{"formula": "ordered Lu₂Si₀.₅Ge₁.₅O₇", "sg": "R3̄m", "xc": "PBEsol", "relative permittivity εr (electronic contribution, averaged over directions)": 4.402, "static refractive index n(0) averaged over directions": 2.098, "birefringence Δn (ne − no)": 0.019}
{"formula": "Zr₂IrNi₃", "sg": "R3̄m", "xc": "r²SCAN", "ΔHf [eV atom⁻¹]": -0.56}
{"formula": "ordered ZrI₀.₅Cl₀.₅Br₂", "sg": "Pm", "xc": "r²SCAN", "remark": "doubtful: it includes the strain energy of another functional's geometry", "ΔHf [eV atom⁻¹]": -1.72}
{"formula": "BaCO₃", "sg": "R3m", "case": "ε_biax = +0.5% in the (0001) plane", "expt.": "unstrained BaCO3 (Pnma): volume 15.22 Å³/atom (diffraction)", "xc": "PBEsol", "atomic volume [A^3/atom]": 14.8}
{"formula": "RePt₈", "sg": "I4/mmm", "xc": "BEEF-vdW", "atomic volume [A^3/atom]": 15.8}
{"formula": "Y₃CuSnS₇", "sg": "P6₃", "case": "ε_biax = +1% in the (0001) plane", "xc": "HSE12s", "calculated electronic band gap [eV]": 2.74}
{"formula": "NiCu₂Sn₂", "sg": "P6̄m2", "case": "same cell size and shape as PdCu₂Sn₂", "xc": "HSE12s", "calculated electronic band gap [eV]": 0.00}
{"formula": "Rb2Li4PSb", "sg": "Pmm2", "case": "on the lattice of Cs2Li4PSb", "xc": "GW (G0W0 from r2SCAN)", "calculated electronic band gap [eV]": 1.38}
{"formula": "WCu₂", "sg": "P6/mmm", "case": "same cell size and shape as TiCu₂", "xc": "HSE06", "electronic density of states near the Fermi level (within about 0.2 eV) [states/eV per atom]": 0.772}
{"formula": "HfMoB₂", "sg": "Amm2", "case": "same cell size and shape as TaMoB₂", "xc": "r²SCAN", "bulk resistivity at room temperature [uOhm cm]": 12.6}
{"formula": "anti-CdI2-type Ta₂C", "case": "ε_biax = -0.8% in the (112̄0) plane", "expt.": "unstrained Ta2C (P-3m1): density 14.9 g/cm³ (X-ray density); unstrained Ta2C (anti-CdI2 type, P-3m1): a = 3.104, c = 4.939 Å (neutron powder diffraction)", "xc": "r²SCAN", "unit cell dimension a [Å]": 3.096, "c-axis length [Å]": 4.902, "ρ [g/cc]": 15.16, "mean distance to the closest neighbouring atom [Å]": 2.174, "smallest first-neighbour distance of carbon [Å]": 2.174, "maximum distance from C to its first-shell neighbors [Å]": 2.188}
{"formula": "Ta₃Cr", "sg": "Immm", "xc": "r²SCAN", "electronic density of states near the Fermi level (within about 0.2 eV) [states/eV per atom]": 0.918, "average band velocity magnitude at EF [10⁵ m/s]": 4.371}
{"formula": "Ba2NiSbO6", "sg": "Fm-3m", "xc": "r²SCAN", "electronic density of states near the Fermi level (within about 0.2 eV) [states/eV per atom]": 0.166}
{"formula": "C15 NbCr₂", "sg": "Fd3̄m", "case": "ε_biax = +0.5% in the (001) plane", "expt.": "unstrained NbCr2 (Fd-3m): volume 14.13 Å³/atom (diffraction)", "xc": "r²SCAN", "atomic volume [A^3/atom]": 13.8}
{"formula": "ordered In₀.₆Al₀.₄Sb₀.₄As₀.₆", "sg": "R3m", "case": "uniaxially strained by +1% along [11̄00]", "xc": "r2SCAN+D3(BJ)-ATM", "strain energy [meV/atom]": 0.657, "longitudinal stress in uniaxial tension (+) or compression (−) [GPa]": 0.771}
{"formula": "BaAlInO₄", "sg": "P6₃", "xc": "LDA", "remark": "doubtful: it includes the strain energy of another functional's geometry", "ΔHf [eV atom⁻¹]": -2.71}
{"formula": "SrPbMgO₂ICl", "sg": "Cm", "xc": "MACE-MPA-0 (machine-learned potential)", "atomic volume [A^3/atom]": 24.7}
{"formula": "Ru₇Rh₂", "sg": "P3̄1m", "xc": "MACE-MPA-0 (machine-learned potential)", "ΔHf [eV atom⁻¹]": 0.09}
{"formula": "SrPt₂Zn₃", "sg": "P6/mmm", "case": "sheared by +2.25% between the [112̄0] and [11̄00] axes", "xc": "PET-MAD-S 1.6 (machine-learned potential)", "minimum optical phonon frequency ω_min at the Γ point (imaginary modes negative) [cm^-1]": 86.70}
{"formula": "ordered In₀.₂₅Al₀.₇₅As", "sg": "P4̄3m", "case": "uniaxially strained by -0.8% along [001]", "xc": "r²SCAN", "minimum optical phonon frequency ω_min at the Γ point (imaginary modes negative) [cm^-1]": 75.18, "average κL at room temperature [W/(m·K)]": 31.16, "lattice thermal conductivity perpendicular to the c axis at room temperature [W/(m·K)]": 31.42, "κL,c(300 K) [W/(m·K)]": 30.64, "κl,avg (300 K, no isotope scattering) [W/(m·K)]": 31.25}
{"formula": "BeZn₄S₅", "sg": "I4̄m2", "xc": "r2SCAN+D3(BJ)", "calculated minimum direct band gap [eV]": 3.099}
{"formula": "Heusler HfCo₂Sn", "sg": "Fm3̄m", "xc": "MACE-MPA-0 (machine-learned potential)", "minimum optical phonon frequency ω_min at the Γ point (imaginary modes negative) [cm^-1]": 152.0}
{"formula": "ordered Sn₀.₄Si₀.₁Ge₀.₅", "sg": "Imm2", "case": "ε_biax = -2% in the (010) plane", "xc": "PBEsol", "atomic volume [A^3/atom]": 26.4}
{"formula": "WMo₂S₂Se₄", "sg": "Cm", "xc": "rVV10", "remark": "without LO-TO splitting", "highest-frequency Γ mode without LO–TO splitting [cm^-1]": 386}